{"compound": "TiTe3", "space_group": "P21/m", "method": "r2SCAN+rVV10", "bulk modulus [GPa]": 36}
{"compound": "Zr5HfN6", "space_group": "C2/m", "method": "DFT-r2SCAN", "bulk modulus [GPa]": 266}
{"compound": "AlInPd2", "space_group": "Fm-3m", "method": "DFT-r2SCAN", "bulk modulus [GPa]": 152}
{"compound": "PbAs2O6", "space_group": "P-31m", "method": "DFT-r2SCAN", "bulk modulus [GPa]": 130}
{"compound": "InHf2C MAX phase", "method": "DFT-PBEsol", "bulk modulus [GPa]": 140}
{"compound": "Pb2GaSb", "space_group": "I-42d", "method": "DFT-PBEsol", "bulk modulus [GPa]": 35}
{"compound": "Li2NiOF2", "space_group": "I4/mmm", "method": "r2SCAN+rVV10", "bulk modulus [GPa]": 122}
{"compound": "DyGa2", "space_group": "P6/mmm", "method": "DFT-r2SCAN", "bulk modulus [GPa]": 84}
{"compound": "Ni7UO2(BO4)2(BO3)2", "space_group": "Pnnm", "method": "r2SCAN+U", "bulk modulus [GPa]": 179}
{"compound": "epsilon-Ti2N", "method": "DFT-r2SCAN", "bulk modulus [GPa]": 217}
{"compound": "CoSr2TeO6", "space_group": "P2_1/c", "method": "r2SCAN+U", "bulk modulus [GPa]": 139}
{"compound": "V8CuBi7O32", "space_group": "P1", "method": "DFT-r2SCAN", "bulk modulus [GPa]": 68}
{"compound": "Ge2Se3", "space_group": "P2_1/c", "method": "r2SCAN+rVV10", "bulk modulus [GPa]": 18}
{"compound": "Cs2K2Au", "space_group": "P4/mmm", "method": "r2SCAN+rVV10", "bulk modulus [GPa]": 5}
{"compound": "PdRh", "space_group": "R-3m", "method": "DFT-r2SCAN", "bulk modulus [GPa]": 226, "observed": "Rh0.5Pd0.5 (fcc solid solution, Fm-3m): bulk modulus = 223 GPa (300 K, synchrotron XRD in diamond anvil cell)"}
{"compound": "Al4Fe3Mn2", "space_group": "I4/mmm", "method": "DFT-r2SCAN", "bulk modulus [GPa]": 120}
{"compound": "corundum-type In2O3", "space_group": "R-3c", "method": "DFT-r2SCAN", "bulk modulus [GPa]": 176, "observed": "bulk modulus = 176 GPa (powder, room-temperature X-ray diffraction in a diamond anvil cell)"}
{"compound": "RbNdTe2", "space_group": "R-3m", "method": "r2SCAN+rVV10", "bulk modulus [GPa]": 30}
{"compound": "MnHf2Si2", "space_group": "P4/mbm", "method": "DFT-r2SCAN", "bulk modulus [GPa]": 142}
{"compound": "CdCN2", "space_group": "R-3m", "method": "r2SCAN+rVV10", "bulk modulus [GPa]": 103}
{"compound": "Mg2Fe2ZrTiP6O24", "space_group": "R3", "method": "r2SCAN+U", "bulk modulus [GPa]": 130}
{"compound": "Be2Rh7Th3", "space_group": "R-3m", "method": "DFT-r2SCAN", "bulk modulus [GPa]": 175}
{"compound": "AlZn2O2N", "space_group": "Cmc2_1", "method": "r2SCAN+rVV10", "bulk modulus [GPa]": 172}
{"compound": "La4PtCu3", "space_group": "Pm", "method": "DFT-r2SCAN", "bulk modulus [GPa]": 59}
{"compound": "Hg3AuK", "space_group": "Cmcm", "method": "DFT-r2SCAN", "bulk modulus [GPa]": 29}
{"compound": "V6GeSi", "space_group": "Pm-3", "system": "ISPIN = 1", "method": "DFT-r2SCAN", "bulk modulus [GPa]": 203}
{"compound": "SnHgCuAgS4", "space_group": "I-4", "method": "DFT-r2SCAN", "bulk modulus [GPa]": 64}
{"compound": "InSc3S", "space_group": "Pnma", "method": "r2SCAN+rVV10", "bulk modulus [GPa]": 78}
{"compound": "Al3Nb12C8", "space_group": "P6_3/mcm", "method": "DFT-r2SCAN", "bulk modulus [GPa]": 212}
{"compound": "Ga2PtBa3", "space_group": "C2/c", "method": "DFT-r2SCAN", "bulk modulus [GPa]": 31}
{"compound": "CuMnVO4", "space_group": "Cmcm", "method": "r2SCAN+U+rVV10", "bulk modulus [GPa]": 128}
{"compound": "Sn3Mn2O8", "space_group": "C2/m", "method": "r2SCAN+U", "bulk modulus [GPa]": 131}